DFT results

DFT (PBEsol) run on NaInS2 (space group R-3m) (remark: without LO-TO splitting) finished: highest optical phonon frequency at Γ = 284 1/cm; vs experimental value: NaInS2 (rhombohedral layered, R-3m): highest zone-centre phonon = 293 cm⁻¹ (film, 300 K, Raman)
PET-MAD-S 1.6 (machine-learned potential) run on BaN2 (space group C2/c) finished: atomic volume = 18.2 Å³ per atom; vs experimental value: volume = 18.37 Å³/atom (295 K, diffraction)
PET-OMat-S (machine-learned potential) run on LaNiCu2 (space group R3m) finished: Voigt–Reuss–Hill shear modulus = 25.85 GPa, E_Hill = 69.91 GPa, single-crystal elastic constant C11 = 137.6 GPa, single-crystal elastic constant C12 = 65.24 GPa, single-crystal elastic constant C13 = 51.09 GPa, single-crystal elastic constant C33 = 108.8 GPa
v2-sregTM run on Cr3Si (space group Pm-3n) finished: theoretical Eg = 0.00 eV; vs experimental value: band gap = 0 eV (A15, metallic, no gap)
DFT-LDA run on Mg3ZnGe4O12 (space group C2) (remark: doubtful: it includes the strain energy of another functional's geometry) finished: MgGeO3–ZnGeO3 mixing energy (C2/c endmembers as reference) = -0.147 meV atom⁻¹
DFT-LDA run on TiCuAl2 (space group P4/mmm) finished: atomic volume = 13.8 Å³ per atom
PET-OMat-S (machine-learned potential) run on SrAgCuGe2 (space group I-4m2) finished: bulk modulus K = 64 GPa
WC run on La2YFe2RuSi6 (space group C2/m) finished: atomic volume = 17.7 Å³ per atom
r2SCAN meta-GGA run on Y4O (space group Pm-3m), with the lattice vectors of La4O finished: average nearest-neighbour interatomic distance = 2.816 Å, average distance from the Y site to its first coordination shell = 3.319 Å
PET-MAD-S 1.6 (machine-learned potential) run on NaRhSe2 (space group R-3m) finished: atomic volume = 20.3 Å³ per atom
DFT (PBEsol) run on Ca4N2ClI (space group R-3m), (11-20) in-plane biaxial strain of +2.4%, no out-of-plane cell relaxation finished: theoretical Eg = 2.13 eV
HSE06 hybrid DFT run on Ca2MnNi2 (space group C2/m) finished: magnetic moment per atom = 0.00 μ_B/atom